Computed values

crystal, space group, case, functional, result, measured
Na13C6H6Cl13, "Cccm, #66", -, DFT (r2SCAN), magnetic moment 0.0 μB per atom, -
CaRu, P4/mmm, -, r2SCAN+rVV10, density 5.99 g/cm³; cohesive energy 3.91 eV/atom; states at Fermi level 0.556 per eV per atom, -
"CuI with 10^15 lithium dopant atoms per cubic centimetre, synthesized at 290 °C with the anion share set to 1", -, -, VASP (PBEsol with hybrid band edges), log10 of the holes per cm³ 19.31; acceptor level 0.150 eV; log10 of the compensating charge per cm³ 17.29; log10 of the solubility per cm³ 21.35; supersaturation -0.709 eV, -
MgAu2Ga, "P6_3/mmc, #194", -, DFT (r2SCAN), density 11.20 g/cm³; energy above competing phases -23 meV/atom; cohesive energy 3.29 eV/atom; states at Fermi level 0.21 per eV per atom, -
AcNiGe2, "Pmmn, #59", "(102) surface plane, nonmagnetic calculation", DFT (r2SCAN), surface energy 1.0 J/m², -
CuGaI2, "P3m1, #156", -, HSE06+D3, computed least direct gap 2.18 eV; density 5.34 g/cm³; energy above competing phases 169 meV/atom, -
RbGeCl3, "R3m, #160", -, hybrid DFT (HSE06), computed least direct gap 2.04 eV, "RbGeCl3 (P21/m): optical gap 3.9 eV (powder, UV-visible absorption edge)"
"Si: silicon with 2 Al and 1 P added, and 4 Si removed, in charge state −2, structure 7facc6", -, -, our DFT code (PBEsol), energy from the start 0.62 eV, -
GaS, "R3m, #160", (0001) surface plane, "HSE06, with the vacuum from r2SCAN+rVV10", ionisation energy by HSE06 5.94 eV; electron affinity by HSE06 at the most stable face 3.76 eV, GaS (P63/mmc): ionisation energy 6.5 eV (ultraviolet photoemission in ultrahigh vacuum)
Sr2Pt, "Pnma, #62", -, DFT (r2SCAN), volume 31 Å³ per atom, -
"Ag on Pd(100), at 330 K and 0.5 ML/s", -, -, VASP (PBE), terrace barrier 0.474 eV; descent barrier 0.469 eV; log10 of the islands per cm² 12.43; seed left bare at 1 ML 14.4 %; atoms swapped into the seed 0.0 %, -
ZnGaAsBr, P63/mmc, -, r2SCAN+rVV10, volume 25 Å³ per atom, -
hcp Re, P63/mmc, (11-20) surface, DFT (PBE), work function 4.5 eV, "work function 5.08 eV (single crystal, (11-20) face, clean surface, field emission)"
YBiCl6, "Amm2, #38", -, r2SCAN+rVV10, magnetic moment 0.0 μB per atom, -
LiBaPtGe, "P2_1/m, #11", -, DFT (PBE), density 6.82 g/cm³; energy above competing phases 105 meV/atom; cohesive energy 3.80 eV/atom; states at Fermi level 0.48 per eV per atom, -
Li7Sr2CuN4, "Imm2, #44", -, DFT (r2SCAN), magnetic moment 0.0 μB per atom, -